DFT results

Within PBEsol, GeSi5N8 in I-4 (at 8 GPa) (remark: without LO-TO splitting) is found to have an ω_max(Γ) of 972 cm⁻¹. LiScAs2O7 in C2 was studied in PBE (remark: without LO-TO splitting), where its ω_max(Γ) equals 886 cm⁻¹. Within CHGNet 0.3.0 (machine-learned potential), Na3Fe3NiO8 in R-3m (remark: without LO-TO splitting) is found to have an ω_max(Γ) of 432 cm⁻¹. Within rev-vdW-DF2, rock-salt LaSe in Fm-3m (at 6 GPa) (remark: without LO-TO splitting) is found to have an ω_max(Γ) of 206 cm⁻¹. An atomically thin sheet of PdTe2 (-1% biaxial strain in its plane) was studied in PBEsol (remark: without LO-TO splitting), where its ω_max(Γ) equals 229 cm⁻¹. Within MACE-MPA-0 (machine-learned potential), Zr2TiSnTe8 in P2/m (remark: without LO-TO splitting) is found to have an ω_max(Γ) of 193 cm⁻¹. Mo4SSe4Te3 in P3m1 was studied in PBE+D3(BJ) (remark: without LO-TO splitting), where its ω_max(Γ) equals 406 cm⁻¹. Ru2Pt2GeSi3 in Pm was studied in SevenNet-0 (machine-learned potential) (remark: without LO-TO splitting), where its ω_max(Γ) equals 353 cm⁻¹. Within PBE, BaCa2PbO in P4/mmm (-0.5% biaxial strain in the (100) plane) (remark: without LO-TO splitting) is found to have an ω_max(Γ) of 289 cm⁻¹. Within SevenNet-0 (machine-learned potential), LiYZr2O6 in Amm2 (remark: without LO-TO splitting) is found to have an ω_max(Γ) of 768 cm⁻¹. Al3As2Sb in P3m1 (-3% biaxial strain in the (11-20) plane) was studied in PBE (remark: without LO-TO splitting), where its ω_max(Γ) equals 378 cm⁻¹. Within PBEsol, TlGaPAs in P3m1 (remark: without LO-TO splitting) is found to have an ω_max(Γ) of 292 cm⁻¹. ZnSnN2 in P21/c was studied in LDA (remark: without LO-TO splitting), where its ω_max(Γ) equals 685 cm⁻¹. Within CHGNet 0.3.0 (machine-learned potential), HfTi2VO8 in Cmmm (remark: without LO-TO splitting) is found to have an ω_max(Γ) of 792 cm⁻¹. Within SevenNet-l3i5 (machine-learned potential), Mg4Zn3O7 in R-3m (remark: without LO-TO splitting) is found to have an ω_max(Γ) of 602 cm⁻¹. Within PBE, KAgTe in P4/nmm (remark: without LO-TO splitting) is found to have an ω_max(Γ) of 124 cm⁻¹. GeHf5N8 in I-4 was studied in PET-OMat-S (machine-learned potential) (remark: without LO-TO splitting), where its ω_max(Γ) equals 793 cm⁻¹. Within PBEsol, CoTiCu2 in Pmmm (remark: without LO-TO splitting) is found to have an ω_max(Γ) of 301 cm⁻¹. Within PBE, L12 Pt3In (remark: without LO-TO splitting) is found to have an ω_max(Γ) of 177 cm⁻¹. GeSi3O8 in Immm was studied in PBEsol (remark: without LO-TO splitting), where its ω_max(Γ) equals 904 cm⁻¹. An atomically thin sheet of MoTe2 was studied in Stillinger-Weber (force field) (remark: without LO-TO splitting), where its ω_max(Γ) equals 331 cm⁻¹. Li2VS2 in P-4m2 was studied in PET-OMat-S (machine-learned potential) (remark: without LO-TO splitting), where its ω_max(Γ) equals 410 cm⁻¹. Within PBEsol, CaZn2P2 in P-3m1 (remark: without LO-TO splitting) is found to have an ω_max(Γ) of 298 cm⁻¹. Within PBEsol, half-Heusler TiCoSb (remark: without LO-TO splitting) is found to have an ω_max(Γ) of 264 cm⁻¹. As measured, it has a highest zone-centre phonon of 264 cm⁻¹ (half-Heusler, 300 K, Raman spectroscopy).